Simulation summary

| Compound | Space group | Case | measured | Theory | Remark | Result |
|---|---|---|---|---|---|---|
| cubic Mo2Ir | Fm-3m | on the lattice of Mo2Co | - | DFT-PBEsol | - | density of electronic states g(E) within roughly 0.2 eV on either side of the Fermi level 0.830 states/eV per atom; Fermi-surface average of vF 4.439 10⁵ m/s |
| orthorhombic NbPdSi2 | Pmma | - | - | DFT-PBEsol | - | mean atomic volume 15 Å³/atom |
| cubic tungsten disilicide | Fm-3m | - | - | WC | doubtful: it includes the strain energy of another functional's geometry | E − E(P6222) 824.7 meV atom⁻¹ |
| monoclinic Re2WMoTe8 | Pm | at 3 GPa | - | PBE+D3(BJ) | - | longest Te–X distance (X = first-shell neighbor) 2.794 angstrom; volume change -5.450 % |
| alpha-quartz-type beryllium fluoride | - | - | volume 11.21 Å³/atom (100 K, diffraction) | DFT-PBEsol | - | mean atomic volume 11 Å³/atom |
| orthorhombic V5Fe5Si6 | Amm2 | - | - | DFT-PBE | - | largest on-site spin moment 1.280 Bohr magnetons |
| tetragonal Cs2ClBr | P4/mmm | +3.6% biaxial strain in the (001) plane, other dimensions held | - | PBE+D3(BJ) | without LO-TO splitting | top zone-centre optical mode 111 cm^-1 |
| rhombohedral CaSr3O8 | R-3 | - | - | HSE06@PBE | - | calculated bandgap 5.3 eV |
| alpha-lithium aluminate | R-3m | +2.4% biaxial strain in the (0001) plane | unstrained LiAlO2 (P41212): volume 10.52 Å³/atom (diffraction) | PBEsol+D3 | - | mean atomic volume 8 Å³/atom |
| orthorhombic CuGaCd | Pmmm | - | - | PET-OMAD-S (machine-learned potential) | - | E_f 0.0 eV atom⁻¹ |
| O1-nickel dioxide | P-3m1 | +1.5% biaxial strain in the (0001) plane, other dimensions held | - | PET-OMAD-S+D3(BJ) (machine-learned potential) | - | lowest zone-centre optic mode frequency (negative when imaginary) 468.4 cm^-1 |
| orthorhombic zirconium disulfide | Pca21 | -1.5% uniaxial strain along [100] | - | DFT-PBEsol | - | reciprocal of the direction-averaged inverse hole effective mass 0.409 m₀; E_strain 2.036 meV atom⁻¹; σ (uniaxial, tension positive) -2.230 GPa |
| ZnSiN2 | P3m1 | +0.75% shear strain between [11-20] and [1-100] | - | PET-MAD-S 1.6 (machine-learned potential) | - | E_strain 0.186 meV atom⁻¹; shear stress 0.789 GPa |
| zinc blende titanium carbide | - | - | - | LDA (VWN) | - | reciprocal of the direction-averaged inverse hole effective mass 0.883 m₀ |
| hexagonal TaPbSe2 | P-6m2 | - | - | DFT-PBE | - | density of electronic states g(E) within roughly 0.2 eV on either side of the Fermi level 0.414 states/eV per atom; Fermi-surface average of vF 5.077 10⁵ m/s |
| MgHg2Zn3Se6 | P31m | - | - | DFT (LDA) | - | reciprocal of the direction-averaged inverse hole effective mass 0.164 m₀ |